First-principles data

| Compound | Symmetry | System | expt. | Method | Remark | Volume [Å³ per atom] |
|---|---|---|---|---|---|---|
| Ti2V3Rh | R-3m, no. 166 | - | - | PBEsol | - | 14 |
| Pb2HgSSe2 | Cmc21, no. 36 | - | - | r2SCAN | - | 29 |
| ZrSnTe10 | Amm2 | at 2 GPa | - | r2SCAN+rVV10 | - | 32 |
| Ca4BiSe2Cl | I4/mmm, no. 139 | - | - | MACE-MPA-0 (machine-learned potential) | - | 29 |
| GaAlBAs2P | P1 | P1 order with 50% unlike pairs | - | PBEsol | doubtful: it relaxed to a cell whose proportions differ from the given one's by over 8% | 19 |
| UHf2O6 | C2/m, no. 12 | - | - | MACE-MPA-0 (machine-learned potential) | - | 14 |
| C2H8N2 | P21/c, no. 14 | - | volume = 6.70 Å³/atom (296 K, diffraction) | HSE06+D3 | - | 7 |
| Sn2Se3 | C2/c, no. 15 | - | - | r2SCAN | - | 29 |
| Zr6CuTe2 | P-62m, no. 189 | - | - | HSE06 | - | 21 |
| Nb2Re2Se5Te3 | P3m1, no. 156 | - | - | rev-vdW-DF2 | - | 23 |
| SrZrN2 | I-42d, no. 122 | - | - | MACE-MPA-0 (machine-learned potential) | - | 18 |
| Y3Ru2Zn4 | C2/m | - | - | PBEsol | - | 19 |
| TiAlRu | Pmma, no. 51 | - | - | HSE06 | - | 15 |
| PoSe3 | Im-3m, no. 229 | +0.75% isotropic strain within the (001) plane | - | PET-MAD-S 1.6 (machine-learned potential) | - | 26 |
| Pd2Pt2Ni3 | Cmmm, no. 65 | - | - | r2SCAN | - | 14 |
| Mn2Au5 | C2/m, no. 12 | ferromagnetically ordered | Mn2Au5 (C2/m): volume = 16.67 Å³/atom (diffraction) | PBEsol | - | 16 |
| Co3Al | P4/mmm, no. 123 | - | - | r2SCAN | - | 11 |
| C4H5F3O3 | P-1 | at 3 GPa | C4H5F3O3 (P-1) at ambient pressure: volume = 9.98 Å³/atom (100 K, diffraction) | r2SCAN+D3(BJ) | - | 8 |
| MgSnP2O8 | C2/m, no. 12 | - | - | r2SCAN | - | 11 |
| LuHBrI | P-3m1, no. 164 | P-3m1 chemical order, 10% hetero-pairs | - | HSE06+D3 | - | 24 |
| Ni6CuAgIn4 | I4/mmm, no. 139 | - | - | BEEF-vdW | - | 15 |
| Ta3W2CN4 | P3m1, no. 156 | - | - | rVV10 | - | 11 |
| Nb3Co8Pt | P3m1 | at 3 GPa | - | PET-OMat-S (machine-learned potential) | - | 12 |
| YGe2 | I4/mmm, no. 139 | - | - | PBEsol | - | 20 |
| Sc10FeRu | P-1, no. 2 | - | - | MACE-MPA-0 (machine-learned potential) | - | 22 |
| B2 PdAl | Pm-3m | +1% uniaxial strain along [111] | - | rMS-RPBEl | - | 14 |
| Ag2CuIn2 | C2/m, no. 12 | - | - | SOGGA | - | 18 |
| FeNb2S6 | Cc | - | - | r2SCAN+rVV10 | - | 19 |
| SrCuTeO6 | P-31m, no. 162 | - | - | SevenNet-l3i5 (machine-learned potential) | - | 14 |
| SrPd2SnP | I4mm, no. 107 | -1.2% isotropic strain within the (001) plane | - | MACE-MPA-0 (machine-learned potential) | - | 21 |
| V3Ru4Zn | R-3m, no. 166 | - | - | r2SCAN+SOC | - | 13 |
| TaV2C2 | Cmc21, no. 36 | - | - | SevenNet-l3i5 (machine-learned potential) | - | 11 |